First-principles data

Within MACE-MPA-0+D3(BJ) (machine-learned potential), the (100) surface plane of ScGaO3 (C2/m, monoclinic) (18.8 Å film) is found to have an E_surf of 0.84 J/m^2.
Within PBE, lucabindiite (KAs4O6Cl) is found to have a unit cell dimension a of 5.338 angstrom and a unit-cell parameter c of 9.219 angstrom. Experiment gives KAs4O6Cl (P6/mmm) a = 5.252, c = 8.88 Å (diffraction).
The (010) surface plane of baddeleyite (ZrO2) (10.4 Å film) was studied in r2SCAN, where its ionisation energy equals 3.73 eV.
A neutral P-on-Al antisite (next to 4 P) in Al4P3As (P-4m2, tetragonal) (under +1.5% of biaxial strain in the (001) plane, 32-atom cell, from the pure elements) was studied in PET-OMat-S (machine-learned potential), where its formation energy equals 2.75 eV.
Hf2GeSiO8 (I-4) was studied in PBEsol, where its V/N equals 9.9 A^3/atom.
LuTaO4 (I4_1/amd, tetragonal) was studied in PBEsol, where its V/N equals 14.0 A^3/atom. Experimentally, LuTaO4 (P2/c) has a volume of 11.92 Å³/atom (diffraction).
Within PBEsol, the (010) surface plane of CoAgCu3 (Imm2, orthorhombic) (5.4 Å film) is found to have a mean density of states in a window of roughly ±0.2 eV centred on EF of 0.898 states/eV per atom, a DOS spin polarization near EF of -63.17 % and a highest spin moment of any atom of 1.842 Bohr magnetons.
The (010) surface plane of TiPdSi2 (Pmc2_1, orthorhombic) (9.6 Å film) was studied in PBE, where its electron work function equals 4.62 eV.
The (010) surface plane of PbGeO4 (Cmmm, orthorhombic) (13.7 Å film) was studied in PBE, where its E_surf equals 0.61 J/m^2.
Hf3Ti3N4 (R32, rhombohedral) was studied in PBEsol, where its unit cell dimension a equals 5.351 angstrom and its unit-cell parameter c equals 14.83 angstrom.
Within PBE, Hf substituting for Ti (6-fold site) in BaSrTi2O6 (P4mm) (1 in 6) (remark: doubtful) is found to have a substitutional energy of -0.93 eV.
An As-on-Te substitution in a sheet of TiSTe (1 in 12) was studied in LDA (remark: doubtful: it includes the strain energy of another functional's geometry), where its substitutional energy equals 0.71 eV.
Within PBE+D3(BJ), a sheet of SnPt3S2Se6 (P2/m) (1 layer) is found to have a cleavage energy Ecl of 0.50 J/m^2.
Within EAM (force field), the (110) surface plane of CsCl-type TaMo (18.1 Å film) is found to have an E_surf of 2.16 J/m^2.
Within PET-OMat-S (machine-learned potential), CuNiRh4S8 (F-43m) is found to have a V/N of 16.8 A^3/atom.
Within WC, AgSe3 (Im-3m, cubic) (remark: doubtful: it includes the strain energy of another functional's geometry) is found to have a formation energy of 0.00 eV atom⁻¹.
CrMoO6 (Pmc2_1, orthorhombic) was studied in PBE+U (remark: doubtful), where its electron band mass equals 1.62 mₑ.
A Ga-on-Sn substitution (site 2 of 2) in Ag5InSn2 (Pmm2, orthorhombic) (25% Ga) was studied in LDA, where its mean density of states in a window of roughly ±0.4 eV centred on EF equals 0.314 states/eV per atom.
GaAlBi2 (P3m1, trigonal) was studied in LDA, where its mean density of states in a window of roughly ±0.4 eV centred on EF equals 0.077 states/eV per atom.
A neutral W vacancy (6-fold site) in CdZnW2O8 (P2, monoclinic) (24-atom cell) was studied in LAK, where its net magnetic moment of the simulation cell (spin only) equals 6 Bohr magnetons and its highest spin moment of any atom equals 1.076 Bohr magnetons.
Within r²SCAN+SOC, a (0001) surface slab of TaSi2 (about 11 Å thick, with Nb for the outermost Ta) is found to have an electron work function of 4.08 eV.
A P-on-S substitution (site 1 of 2) in Al2SeS (R3m, rhombohedral) (1 in 8) was studied in MACE-MPA-0+D3(BJ) (machine-learned potential), where its substitutional energy equals 1.58 eV.
The (001) surface plane of cubic SnTe (19.2 Å film) was studied in HSEsol (remark: doubtful: the step to a band edge, which was taken from another method's bands, may not hold here), where its ionisation energy equals 4.51 eV.
The (10-10) surface plane of LiI (P6_3mc, hexagonal) (15.8 Å film) was studied in PBE+D2, where its ionisation energy equals 6.57 eV. In the lab, LiI (Fm-3m) shows an ionisation energy of 7.3 eV (photoemission threshold).
Within rigid-ion Morse (force field), the (110) surface plane of SnTiO4 (I4_1md, tetragonal) (9.5 Å film) is found to have an E_surf of 1.97 J/m^2.
The (010) surface plane of BAlN2 (Pmn2_1, orthorhombic) (10.1 Å film) was studied in LDA, where its electron affinity χ equals 4.77 eV.
A neutral Hf vacancy in Hf3GeO8 (P-43m) (24-atom cell) was studied in PBE, where its average nearest-neighbor outward relaxation at the defect site equals 0.154 angstrom and its max. displacement of host atoms equals 0.213 angstrom.
SnSi5C6 (Pm, monoclinic) was studied in LDA, where its computed bandgap energy equals 0.87 eV.
Within PET-OMat-S+D3(BJ) (machine-learned potential), Hf2P2S (P-3m1, trigonal) is found to have a V/N of 17.5 A^3/atom.
Within PW91, CuNbO3 (R-3c, rhombohedral) (remark: doubtful: it includes the strain energy of another functional's geometry) is found to have a formation energy of -1.95 eV atom⁻¹.
Within LDA, an atomically thin sheet of Zn3SiSe (P3m1, trigonal) (1 layer) (remark: doubtful: it includes the strain energy of another functional's geometry) is found to have a formation energy of 0.10 eV atom⁻¹.
Within HSE06, the (010) surface plane of LiC (Immm, orthorhombic) (12.0 Å film) is found to have an ionisation energy of 7.15 eV.